Computed values

With GGA-PBEsol, we obtain for EuGe2-type BaSi₂ (at 0.5 GPa) a c13 of 36.31 GPa, a c33 of 81.65 GPa, a c44 of 55.45 GPa, a VRH Poisson's ratio of 0.224, a longitudinal sound speed in the polycrystalline material of 5.088 km/s and a polycrystalline shear wave velocity of 3.035 km/s. In the lab, BaSi2 (Pnma) at ambient pressure shows a longitudinal speed of sound of 4.1 km/s (measured sound velocity).

With GGA-PBEsol, we obtain for Cl6 Rb1 Re1 in No. 148 a c13 of 7.48 GPa, a c33 of 26.80 GPa, a c44 of 6.30 GPa, a maximum site-projected spin moment of 1.252 Bohr magnetons, a VRH Poisson's ratio of 0.301 and a longitudinal sound speed in the polycrystalline material of 2.192 km/s.